Calculated properties

Within DFT (r2SCAN), AuInSn [F-43m] is found to have an electronic density of states near the Fermi level (within about 0.2 eV) of 0.310 states/eV per atom and a Fermi velocity averaged over the Fermi surface of 11.46 10⁵ m/s.
Within DFT (PBEsol), ErNbO4 [I-4m2] ((001) biaxial strain, ε = +2%) is found to have an a-axis length of 4.073 Å, a cell length c of 10.55 Å, a crystallographic density Dx of 6.150 g/cm3, an average nearest-neighbor distance of 2.014 Å, a shortest Nb–neighbor distance in the first coordination shell of 1.944 Å and a longest Nb–neighbour distance in the first coordination sphere of 2.052 Å.
SnSi2O6 [C2] (with the lattice vectors of TiSi2O6) was studied in hybrid DFT (HSE06), where its calculated lowest direct bandgap equals 5.436 eV.
GeSi5 [P3m1] was studied in SevenNet-0 (machine-learned potential), where its volume per atom equals 20.9 Å³/atom.
Within RPBE, Cd4SnSiO8 [I-4] (+1.5% uniaxial strain along [001]) is found to have a strain-induced change in total energy of 0.506 meV per atom and a σ_uniaxial (tensile > 0) of 0.719 GPa.
Pt2CoNi [P2/m] was studied in RPBE, where its electronic density of states near the Fermi level (within about 0.2 eV) equals 1.209 states/eV per atom, its Fermi velocity averaged over the Fermi surface equals 3.020 10⁵ m/s, its spin polarization ratio near the Fermi energy equals -69.37 % and its largest atomic spin magnetic moment equals 1.920 Bohr magnetons.
Within DFT (PBE), a sheet of SnS2 is found to have an a-axis length of 3.697 Å, an average nearest-neighbor distance of 2.596 Å and a thickness t measured between outermost atomic centres of 2.954 Å.
BiNbTe4 [P21/m] was studied in rev-vdW-DF2, where its electronic density of states near the Fermi level (within about 0.4 eV) equals 0.661 states/eV per atom.
Cd2SO [P4/mmm] (+0.5% biaxial strain in the (110) plane) was studied in DFT (PBEsol), where its calculated electronic band gap equals 0.00 eV.
white tin (Sn) was studied in DFT (PBE), where its electronic density of states near the Fermi level (within about 0.2 eV) equals 0.505 states/eV per atom, its Fermi velocity averaged over the Fermi surface equals 12.31 10⁵ m/s, its Drude plasma energy ħω_p averaged over directions equals 8.845 eV, its basal-plane Drude plasma energy ħω_p equals 9.150 eV, its intraband plasma frequency ωp (E ∥ c) equals 8.201 eV and its direction-averaged ρλ equals 8.512 10⁻¹⁶ Ω m².
HfSiC2 [P3m1] ((0001) biaxial strain, ε = +1.5%) was studied in HSE06@PBE, where its calculated electronic band gap equals 1.54 eV.
Within SCAN, SrRuO3 [P4/mbm] (remark: doubtful: it includes the strain energy of another functional's geometry) is found to have a formation energy from the elements of -2.12 eV/atom.
Mn3Co3S8 [R-3m] ((0001) plane strained biaxially by +2.4%, remaining dimensions unchanged) was studied in DFT (PBE), where its average nearest-neighbor distance equals 2.240 Å, its shortest Mn–neighbor distance in the first coordination shell equals 2.381 Å and its longest Mn–neighbour distance in the first coordination sphere equals 2.388 Å.
ordered PbZr0.5Ti0.5O3 [P4mm] was studied in DFT (PBE), where its orientationally averaged effective hole mass (harmonic average) equals 0.541 m0.
Fe3CoNi8 [P2/m] ((010) plane strained biaxially by +3%, remaining dimensions unchanged) was studied in DFT (PBE), where its magnetic moment equals 1.27 μB/atom.
Within DFT (PBEsol), Pt5CoSi2Ge [Pm] is found to have a volume per atom of 14.1 Å³/atom.
In the lab, LiAlO2 (phase not stated) shows a density of 2.554 g/cm³. LiAlO2 [P63/mmc] was studied in DFT (PBEsol), where its crystallographic density Dx equals 2.798 g/cm3, its average nearest-neighbor distance equals 1.799 Å, its a-axis length equals 2.871 Å, its cell length c equals 10.96 Å and its ⟨d⟩ from the Li site to its 2 NNs equals 1.757 Å.
ordered In0.5GaAl0.5O3 [R3] (uniaxial strain ∥ [1-100]: -1.5%) was studied in DFT (LDA), where its average electron effective mass equals 0.27 m0.
LaC2 [I4/mmm] (with the lattice vectors of YC2) was studied in DFT (PBEsol), where its electronic density of states near the Fermi level (within about 0.2 eV) equals 0.270 states/eV per atom and its Fermi velocity averaged over the Fermi surface equals 8.566 10⁵ m/s.
Ti3Ta2Nb2N7 [R3m] (at a pressure of 6 GPa) was studied in DFT (PBE), where its volume per atom equals 10.1 Å³/atom.
Within rev-vdW-DF2, ordered Sn0.125Si0.875 [P3m1] (with the lattice vectors of GeSi7) is found to have an electronic density of states near the Fermi level (within about 0.2 eV) of 0.104 states/eV per atom.
In experiments on NiAsSe (P213), a = 5.847 Å (diffraction). In experiments on NiAsSe (jolliffeite, Pa-3), the density is 7.1 g/cm³. NiAsSe [P213] was studied in DFT (PBE), where its a-axis length equals 5.878 Å, its crystallographic density Dx equals 6.952 g/cm3, its average nearest-neighbor distance equals 2.435 Å, its shortest As–neighbor distance in the first coordination shell equals 2.422 Å and its longest As–neighbour distance in the first coordination sphere equals 2.496 Å.
Within rVV10, MgGe2PbO5 [P3m1] (at a pressure of 0.5 GPa) is found to have a volume per atom of 14.9 Å³/atom.
Within WC, ZrTa5C6 [P2/m] ((001) biaxial strain, ε = -3%) is found to have an electronic density of states near the Fermi level (within about 0.4 eV) of 0.309 states/eV per atom.
Within DFT (PBE), NaLiO [F-43m] is found to have a formation energy from the elements of -1.37 eV/atom.
Within PET-OMAD-S (machine-learned potential), Hf2ZrCN2 [Imm2] ((001) biaxial strain, ε = -1%) is found to have a strain-induced change in total energy of 3.812 meV per atom and an average in-plane normal stress (+ tensile, − compressive) of -5.280 GPa.
ordered Zr0.5Ti0.5Cl4 [P2] was studied in PET-OMAD-S+D3(BJ) (machine-learned potential), where its volume per atom equals 24.3 Å³/atom.
Within DFT (r2SCAN), HfNb2N3 [P4/mmm] (at a pressure of 3 GPa) is found to have a ΔV/V of -0.960 %.
Ba2SbTaS6 [R-3] was studied in DFT (PBE), where its average electron effective mass equals 0.17 m0.
When unstrained HfO2 (monoclinic, P21/c) is measured, the smallest direct gap is 5.61 eV (powder, 300 K, diffuse reflectance). Within GW (G0W0 from PBEsol), anatase HfO2 ((001) biaxial strain, ε = -1%) is found to have a calculated lowest direct bandgap of 6.872 eV.
Within DFT (LDA), AlP [P63/mmc] (remark: without LO-TO splitting) is found to have a highest optical phonon frequency at Γ of 545 cm⁻¹.
Within DFT (r2SCAN), Ta3V3Sb2 [Pmm2] (remark: doubtful: it includes the strain energy of another functional's geometry) is found to have a formation energy from the elements of -0.16 eV/atom.